At the DFT-LDA level, MoW3S4Se4 (#156) shows a calculated smallest direct gap of 1.003 eV.
At the PBE+U level, V2K2CsF9 (#194) shows a lattice constant a of 6.213 Å and a lattice constant c of 14.94 Å.
According to CHGNet 0.3.0 (machine-learned potential), GaAl3O6 (R-3) (-3% uniaxial strain along [0001]) has a volume of 9.5 Å³ per atom.
According to MACE-MPA-0 (machine-learned potential), TaNb3Sb4 (C2) has a volume of 21.5 Å³ per atom.
According to GFN1-xTB (tight binding), Al3PAs2 (#119) (-2.25% axial strain along [100] at fixed cross-section) has an energy relative to the unstrained cell of 4.213 meV/atom and a uniaxial stress, positive in tension of -2.854 GPa.
According to DFT (PBE), NiCo2Fe3 (#65) ((001) plane strained biaxially by -2%) has a net moment of 2.03 μB per atom.
According to rev-vdW-DF2, Si2SeCTe5 (#156) has an energy of formation of 0.51 eV per atom.
At the WC level, AlCu (#166) shows a volume of 13.4 Å³ per atom. Measurements on AlCu (C2/m) find a volume of 14.03 Å³/atom (diffraction).
According to DFT (PBEsol), RuPbO3 (#221) has a net moment of 0.24 μB per atom.
According to GFN1-xTB (tight binding), Ge3Si7 (Cm) (+1.2% uniaxial strain along [100]) has a mean electron mass of 0.33 electron masses.
At the r2SCAN+rVV10 level, TiSiC2 (P3m1) (remark: doubtful) shows a mean electron mass of 0.29 electron masses.
At the GLLB-SC level, TiGeN2O (Cc) (+1.5% shear strain between [001] and [100]) shows a mean electron mass of 2.29 electron masses.
At the MACE-MPA-0 (machine-learned potential) level, TaBiCd2O6 (#148) ((0001) plane strained biaxially by -2%) shows an energy relative to the unstrained cell of 9.100 meV/atom and a mean in-plane stress, positive in tension of -5.038 GPa.
At the PBE0 level, C2Ge5Si5 (#6) shows a calculated band gap of 0.00 eV.
According to HSE06@PBE, rock-salt cesium chloride (#225) (pressure: 1.5 GPa) has a calculated smallest direct gap of 6.493 eV. Experimentally, CsCl (CsCl type, Pm-3m) at ambient pressure has a band gap of 8.3 eV (mostly low-temperature values).
According to PBE+D3(BJ), Al2Ga2InAs5 (#119) ((001) plane strained biaxially by +1%) has a volume of 24.2 Å³ per atom.